| Formula | Space group | System | Theory | Remark | Result | measured |
|---|---|---|---|---|---|---|
| niobium hemicarbide (Nb2C) | - | thin (10-10)-oriented layer, ca. 8 Å thick, outermost niobium exchanged for tantalum | DFT-PBE | - | average DOS within approximately ±0.2 eV of the Fermi level 0.954 states/eV per atom | - |
| (11-20)-oriented rhombohedral HfZrCN surface | #160 | t_film = 6.5 Å | SevenNet-l3i5 (machine-learned potential) | - | surface energy 2.60 J m⁻² | - |
| trigonal Hf2SSe2Te | #156 | - | r2SCAN+D3(BJ) | - | formation enthalpy -1.49 eV per atom | - |
| trigonal MoSeTe | #164 | - | GLLB-SC | - | calculated E_g^dir 1.447 eV | - |
| (100)-oriented orthorhombic Ru5Si3 surface | #55 | t_film = 7.8 Å | DFT (LDA) | - | surface energy 2.89 J m⁻² | - |
| tetragonal Ba2TeS | #123 | - | optB88-vdW | - | effective mass of electrons 0.33 m_0 | - |
| CuAl2-type Ta2Ni | - | - | DFT-PBE | - | formation enthalpy -0.25 eV per atom | - |
| Hf3Rh3Si2Ge | P-6 | - | PET-MAD-S 1.6 (machine-learned potential) | - | Debye temperature from elastic constants 369.8 K | - |
| (110)-oriented cubic mercury(II) telluride surface | #216 | t_film = 11.5 Å | DFT-PBEsol | - | surface energy 0.20 J m⁻² | - |
| L10 FeNi | - | - | DFT-PBEsol | - | magnetization M 1.61 μB/atom | FeNi (alloy, Fm-3m): saturation moment per atom = 1.64 μB (magnetic induction) |
| monoclinic CoRuPt2Ni4Si8 | #8 | - | DFT-PBEsol | - | formation enthalpy -0.63 eV per atom | - |
| (010)-oriented orthorhombic Nb3CN2 surface | #71 | t_film = 8.8 Å | optB88-vdW | doubtful: it includes the strain energy of another functional's geometry | surface energy 1.58 J m⁻² | - |
| monoclinic BiSbTe3 | #12 | isolated sheet, thickness 1 layer | r2SCAN+rVV10 | - | electron affinity χ 4.19 eV | - |
| tetragonal Ag3Na5O4 | #139 | neutral Na-on-Ag antisite (site 1 of 2), 24-atom supercell, referenced to the pure elements | PBE+D3 | doubtful: it includes the strain energy of another functional's geometry | E_f -1.48 eV | - |
| β-Si3N4 | P63/m | Ge substituting for Si, 1 in 12 | DFT-PBE | - | calculated largest energy gap near the Fermi level 4.097 eV; calculated occupied-unoccupied gap 4.097 eV | undoped Si3N4 (amorphous): band gap = 5.0 eV (298 K) |
| chalcopyrite AgGaSe2 | I-42d | (110) surface, 8.6 Å film | HSE06@PBE | - | calculated E_g^dir 2.232 eV | bulk AgGaSe2 (I-42d): band gap = 1.8 eV (powder, optical band gap) |